Calculated properties

Within r2SCAN+D3(BJ)-ATM, SbI₃Cl₈ [P1̄] (+1% uniaxial strain along [100]) (remark: without LO-TO splitting) is found to have a highest Γ-point phonon frequency of 356 cm^-1.
Within r2SCAN meta-GGA, In3GaP4 [Amm2] (+3.38% shear strain between [100] and [010]) (remark: without LO-TO splitting) is found to have a highest Γ-point phonon frequency of 345 cm^-1.
Within GGA-PBE, GaAlPSb [P3m1] (remark: without LO-TO splitting) is found to have a highest Γ-point phonon frequency of 365 cm^-1.
Within rev-vdW-DF2, LiSbO₂ [P4mm] (+0.8% uniaxial strain along [110]) (remark: without LO-TO splitting) is found to have a highest Γ-point phonon frequency of 518 cm^-1.
ZnSiN₂ [P3m1] (+0.5% uniaxial strain along [0001]) was studied in PET-OMAD-S (machine-learned potential) (remark: without LO-TO splitting), where its highest Γ-point phonon frequency equals 996 cm^-1.
In the lab, NaCl (Fm-3m) shows a highest zone-centre phonon of 164 cm⁻¹ (film, far-infrared transmission). Within GGA-PBE, NaCl [P6₃mc] (on the lattice of AgCl) (remark: without LO-TO splitting) is found to have a highest Γ-point phonon frequency of 228 cm^-1.
Within GGA-PBEsol, GeBi₂SeTe₃ [Imm2] (remark: without LO-TO splitting) is found to have a highest Γ-point phonon frequency of 195 cm^-1.
AsBNP [P3m1] was studied in PET-OMat-S (machine-learned potential) (remark: without LO-TO splitting), where its highest Γ-point phonon frequency equals 647 cm^-1.
Within PET-OMat-S (machine-learned potential), HfNb₂N₃ [P2/m] (remark: without LO-TO splitting) is found to have a highest Γ-point phonon frequency of 533 cm^-1.
Within SevenNet-l3i5 (machine-learned potential), Ga₅AlN₆ [Cm] (remark: without LO-TO splitting) is found to have a highest Γ-point phonon frequency of 695 cm^-1.
Within MACE-MPA-0 (machine-learned potential), FeCoB₂ [I4̄m2] (remark: without LO-TO splitting) is found to have a highest Γ-point phonon frequency of 739 cm^-1.
Au2Cu2InAl [P-6m2] was studied in PET-OMat-S (machine-learned potential) (remark: without LO-TO splitting), where its highest Γ-point phonon frequency equals 224 cm^-1.